{"compound": "UHg2", "space_group": "P6/mmm", "system": "(10-10) surface, 13.2 Å film", "method": "PBEsol", "electron work function [eV]": 4.51}
{"compound": "Ni3Bi2Se2", "space_group": "C2/m, No. 12", "system": "Ni-site Pd (site 1 of 3), 1 in 12", "method": "HSE06", "substitutional energy [eV]": -0.31}
{"compound": "Mg6CrS8", "space_group": "Fm-3m", "system": "neutral S vacancy (6-fold site), 30-atom cell, from the pure elements", "method": "PBEsol", "formation energy [eV]": 1.39}
{"compound": "GeS2", "space_group": "Pc", "system": "B substituting for Ge (site 5 of 6), 1 in 12", "method": "MACE-MPA-0 (machine-learned potential)", "substitutional energy [eV]": 0.51}
{"compound": "Ba2LaNbO6", "space_group": "C2/m, No. 12", "system": "Nb-site In, 1 in 4", "method": "vdW-DF-C09", "remark": "doubtful: it includes the strain energy of another functional's geometry", "substitutional energy [eV]": 8.55}
{"compound": "Co2NiCu", "space_group": "I-4m2, No. 119", "method": "MACE-MPA-0 (machine-learned potential)", "cell volume per atom [Å^3/atom]": 11.2}
{"compound": "Sr3Cu9Al2", "space_group": "C2/m, No. 12", "system": "Cu-site Ni (4-fold site), 1 in 18", "method": "HSE06", "substitutional energy [eV]": 0.03}
{"compound": "LaCuIn", "space_group": "P31m", "method": "r²SCAN", "unit-cell edge length a [Å]": 7.575, "cell length c [Å]": 4.259}
{"compound": "Co5Pt2 (001) surface", "space_group": "C2/m, No. 12", "system": "17.1 Å film", "method": "HSE06", "remark": "doubtful: it includes the strain energy of another functional's geometry", "surface energy per unit area [J/m²]": 1.52}
{"compound": "Cd4Zn3S6Se", "space_group": "R3m, No. 160", "method": "optPBE-vdW", "computed widest band gap in the vicinity of the Fermi level [eV]": 0.705, "computed E_gap (HOMO-LUMO) [eV]": 0.705}
{"compound": "RuInI6", "space_group": "C2, No. 5", "method": "MACE-MPA-0+D3(BJ) (machine-learned potential)", "remark": "without LO-TO splitting", "highest-frequency Γ mode without LO–TO splitting [cm-1]": 175}
{"compound": "SrIrCoB2 (100) surface", "space_group": "I-4m2, No. 119", "system": "5.6 Å film", "method": "PET-OMat-S (machine-learned potential)", "surface energy per unit area [J/m²]": 1.83}
{"compound": "SrMg3Cu", "space_group": "P21/m, No. 11", "method": "r²SCAN", "cell volume per atom [Å^3/atom]": 24.7}
{"compound": "Nb5VMoMn", "space_group": "Amm2", "method": "SevenNet-0 (machine-learned potential)", "cell volume per atom [Å^3/atom]": 16.4}
{"compound": "SiO2", "space_group": "P6322", "expt.": "SiO2 (P3221): volume = 12.56 Å³/atom (298 K, diffraction)", "method": "r²SCAN-L", "cell volume per atom [Å^3/atom]": 15.5}
{"compound": "Rb2MgFeH6", "space_group": "P-3m1, No. 164", "method": "r²SCAN+rVV10", "computed widest band gap in the vicinity of the Fermi level [eV]": 1.915, "computed E_gap (HOMO-LUMO) [eV]": 1.915}
{"compound": "MoSn5", "space_group": "I4/mcm, No. 140", "method": "r²SCAN", "computed band-gap energy [eV]": 0.00}
{"compound": "Pb2SnS2Se", "space_group": "Pm, No. 6", "system": "neutral O interstitial, 24-atom cell, from the pure elements", "method": "r²SCAN", "formation energy [eV]": -0.99}
{"compound": "Ti3CrCN3", "space_group": "R3m, No. 160", "system": "Ti-site Sn (site 1 of 3), 16.7% Sn", "method": "WC", "DOS near E_F (about ±0.4 eV) [states/eV per atom]": 0.315, "spin polarisation near the Fermi level [%]": 0.88, "net spin magnetic moment per cell [μB]": 4.472, "largest single-site spin moment (m_max) [μB]": 2.290}
{"compound": "CaSn2Te3", "space_group": "Immm, No. 71", "method": "PBEsol", "lowest optical-branch frequency at the BZ center (negative for an imaginary mode) [cm-1]": 45.58}
{"compound": "ordered Sr0.25Ca1.75NH", "space_group": "R3m, No. 160", "method": "r²SCAN", "cell volume per atom [Å^3/atom]": 16.5}
{"compound": "AlB2-type ZrB2", "system": "Zr-site Ir, 1 in 8", "method": "HSE03", "DOS near E_F (about ±0.4 eV) [states/eV per atom]": 0.200}
{"compound": "HfIrGe", "space_group": "P63mc", "system": "neutral Hf-on-Ge antisite, 36-atom cell, from the pure elements", "method": "HSE06", "remark": "doubtful: it includes the strain energy of another functional's geometry", "formation energy [eV]": 0.81}
{"compound": "fluorite-type PtSn2", "space_group": "Fm-3m", "system": "(311) surface, 5.8 Å film", "method": "HSE06", "remark": "doubtful: it includes the strain energy of another functional's geometry", "surface energy per unit area [J/m²]": 0.83}
{"compound": "V3CrSe8", "space_group": "R-3m, No. 166", "system": "isolated sheet, 1 layer", "method": "r²SCAN", "DOS near E_F (about ±0.2 eV) [states/eV per atom]": 0.508, "spin polarisation near the Fermi level [%]": 81.54, "largest single-site spin moment (m_max) [μB]": 2.792}
{"compound": "Ca5ZnIn4", "space_group": "P4/mmm", "system": "(110) surface, 10.7 Å film", "method": "r²SCAN+SOC", "remark": "doubtful: the cells may differ in a second way, such as a distortion that only some of them made, so their differences needn't come from the stated change", "DOS near E_F (about ±0.2 eV) [states/eV per atom]": 0.517}
{"compound": "HfV6Sn6 (10-11) surface", "space_group": "P6/mmm, No. 191", "system": "4.1 Å film", "method": "PBEsol", "electron work function [eV]": 4.45}
{"compound": "W4S4Te3Se", "space_group": "Cm", "method": "rev-vdW-DF2", "cell volume per atom [Å^3/atom]": 20.9}
{"compound": "MgV4S8", "space_group": "F-43m", "method": "HSE06", "remark": "doubtful: it includes the strain energy of another functional's geometry", "E_form [eV atom⁻¹]": -1.24}
{"compound": "Rb2AcOsO6 (110) surface", "space_group": "Fm-3m, No. 225", "system": "9.2 Å film", "method": "HSE06", "DOS near E_F (about ±0.2 eV) [states/eV per atom]": 0.319}
{"compound": "ordered ZnS0.75Te0.25 (11-20) surface", "space_group": "R3m, No. 160", "system": "5.9 Å film", "method": "HSE06", "computed band-gap energy [eV]": 2.98}
{"compound": "In2AlAs3", "space_group": "C2, No. 5", "method": "r²SCAN", "cell volume per atom [Å^3/atom]": 26.4}